DFT results

β-Mn2V2O7 (space group C2/m) by r2SCAN+U => depth of the opposite-spin VBM below the overall VBM 1.80 eV, CBM offset between the two spin channels 0.34 eV
SrCrSn2F8 (space group Pmmm) by r2SCAN+U => principal EFG component V_zz at the Sr site -6.21 ×10²¹ V/m², Sr quadrupolar asymmetry parameter η_Q 0.37, Sr quadrupolar coupling magnitude 45.8 MHz, highest NQR transition frequency for Sr 7.55 MHz, principal EFG component V_zz at the Cr site -6.08 ×10²¹ V/m², Cr quadrupolar asymmetry parameter η_Q 0.54
LiCeOTe (space group P4/nmm, #129) by r²SCAN => nearest-neighbour bond length d(Ce–O) 2.38 Å, nearest-neighbour bond length d(Li–Te) 2.74 Å
NbV₂Ge₆ (space group C222, #21) by r²SCAN => bulk elastic modulus 146 GPa
Mg₇Zn₂Al₂ (space group C2/m, #12) by r²SCAN => mean Bader charge on magnesium atoms 1.29 e, mean Bader charge on zinc atoms -2.99 e, mean Bader charge on aluminum atoms -1.53 e
TaNb6 (space group I4/mmm) by r²SCAN => G 27.6 GPa, Young's modulus E 78.9 GPa, lateral contraction ratio ν 0.43, theoretical density 9.72 g/cc, inverse volume compressibility 179 GPa, A_U 2.4
LaScO3 (space group I4/mcm) by r2SCAN shifted to the HSE06 gap => refractive index at 589 nm (E ⊥ c) 2.11, n (E ∥ c, λ = 589 nm) 2.23 [experiment: LaScO3 (Pnma): refractive index = 2.15 (film, ellipsometry at 400 nm)]
Fr₄CuSi₂O₇ (space group P1̄, #2) by HSE06 => computed band gap 3.71 eV
Y₆C₂OS₃ (space group C2/m, #12) by r²SCAN => ρλ product along the least favorable axis 22.5 ×10⁻¹⁶ Ω m²
V₂WFe (space group P4/mmm, #123) by r²SCAN => interband contribution to ε_2 at 0.5 eV 47, interband contribution to ε_2 at 0.75 eV 43, interband contribution to ε_2 at 1 eV 41, interband contribution to ε_2 at 1.25 eV 33, interband contribution to ε_2 at 1.5 eV 32, interband contribution to ε_2 at 2 eV 32
Ba₄AsTe₂Cl (space group P2/m, #10) by r2SCAN+rVV10 => electron mass parallel to the b-axis 0.31 m₀, m_e* along [101] 0.32 m₀, m_e* along [101̄] 1.2 m₀
CsPbVSe₄ (space group P2₁/m, #11) by r2SCAN+rVV10 => mean Cs Bader volume 39.0 Å³, mean Pb Bader volume 25.2 Å³, mean V Bader volume 10.6 Å³, mean Se Bader volume 37.1 Å³
La(HCO2)3 (space group R3m) by r²SCAN => mean La Bader volume 18.1 Å³, mean H Bader volume 5.0 Å³, mean C Bader volume 6.0 Å³, mean O Bader volume 14.6 Å³
HgBeS₂ (space group P4̄m2, #115) by r²SCAN => nearest-neighbour bond length d(Be–S) 2.16 Å, nearest-neighbour bond length d(Hg–S) 2.54 Å
La₂AuZnGe₂ (space group Pmm2, #25) by r²SCAN => 3d-projected electron count per Zn site in the occupied bands 9.9, occupied Zn 3d band centre relative to E_F -7.52 eV, 4s-projected electron count per Ge site in the occupied bands 1.5, occupied Ge 4s band centre relative to E_F -8.65 eV, 4p-projected electron count per Ge site in the occupied bands 3.3, occupied Ge 4p band centre relative to E_F -2.40 eV
C₁₇H₁₅ClO₅ (space group P1̄, #2) by HSE06 => computed direct gap E_g^dir 3.25 eV, computed fundamental gap including spin–orbit effects 3.25 eV
CaB8O11(OH)4 (space group P21) by r2SCAN shifted to the HSE06 gap => direct absorption edge (α = 1 μm⁻¹) 8.31 eV, computed absorption onset relative to the band gap 1.05 eV, direct absorption edge (α = 10 μm⁻¹) 9.07 eV, optical absorption coefficient for vertical transitions at a wavelength of 589 nm 0.00 per μm, ideal solar conversion efficiency of a 0.5 micron thick PV cell without phonon-assisted absorption 0.0 %
Ti₄NiSi (space group P4/mcc, #124) by r²SCAN => intraband plasma frequency 1.98 eV, rms band velocity at the Fermi level 1.69 ×10⁵ m/s, electrical resistivity times electron MFP 23.2 ×10⁻¹⁶ Ω m², smallest intraband plasma frequency 1.88 eV, largest principal plasma frequency 2.16 eV, product of resistivity and electron mean free path along the most favourable axis 19.4 ×10⁻¹⁶ Ω m²
SrPdAuZn (space group R3m, #160) by r²SCAN => reflectivity (450 nm) 47 %, reflectivity (550 nm) 56 %, reflectivity (633 nm) 66 %, reflectivity (650 nm) 68 %
La5Co5Ga (space group Cmcm) by r²SCAN => mean La Bader volume 24.5 Å³, mean Co Bader volume 19.5 Å³, mean Ga Bader volume 20.8 Å³
MgTiSiO₅ (space group P1, #1) by r²SCAN => r2SCAN band gap without spin-orbit coupling 3.31 eV
AgSnTe₃ (space group C2/m, #12) by r2SCAN+rVV10 => interband contribution to ε_2 at 3 eV 9.5, interband contribution to ε_2 at 5 eV 8.2
Ti₄GeC₂ (space group Cmcm, #63) by r²SCAN => volume per atom 12.9 Å^3/atom
Hg₃SnTe₂Cl₆ (space group C2/m, #12) by r2SCAN + SOC => spin splitting of the valence band 0.00 meV, valence-band spin-splitting coefficient α 0.00 eV Å, conduction-band spin splitting Δ_c 0.00 meV, conduction band spin splitting parameter α_c 0.00 eV Å